Simulation summary

crystal  space group  system  theory  result  experiment
Fr2NaInCl6  Fm-3m  compare: mixture  RPBE  GGA-RPBE atomic volume 34.91 Å3/atom; energy of formation E$_{f}$ at the RPBE level -1.607 eV/atom  -
GeBO$_{2}$  C2  compare: mixture  RPBE  GGA-RPBE atomic volume 16.37 Å3/atom; energy of formation E$_{f}$ at the RPBE level -1.632 eV/atom  -
Sc$_{2}$Fe$_{3}$Si$_{3}$  P4/nmm  compare: mixture  RPBE  GGA-RPBE atomic volume 14.89 Å3/atom; energy of formation E$_{f}$ at the RPBE level -0.590 eV/atom; RPBE max. site moment 0.69 μ_B  -
Mg$_{2}$Mo$_{3}$O$_{8}$  P6$_{3}$mc  compare: elements  RPBE  GGA-RPBE atomic volume 11.52 Å3/atom; energy of formation E$_{f}$ at the RPBE level -2.058 eV/atom  volume = 10.93 Å³/atom (293 K, diffraction)
Co$_{7}$Al  Im-3m  compare: mixture  RPBE  GGA-RPBE atomic volume 11.60 Å3/atom; energy of formation E$_{f}$ at the RPBE level -0.061 eV/atom; RPBE max. site moment 1.86 μ_B  -
Ag4PtSe3  P21/c  compare: mixture  RPBE  GGA-RPBE atomic volume 22.05 Å3/atom; energy of formation E$_{f}$ at the RPBE level -0.093 eV/atom  -
HfW$_{4}$C$_{5}$  R3m  compare: mixture  RPBE  GGA-RPBE atomic volume 11.05 Å3/atom; energy of formation E$_{f}$ at the RPBE level -0.164 eV/atom  -
NiZn3  Pm-3m  compare: mixture  RPBE  GGA-RPBE atomic volume 13.63 Å3/atom; energy of formation E$_{f}$ at the RPBE level -0.140 eV/atom  -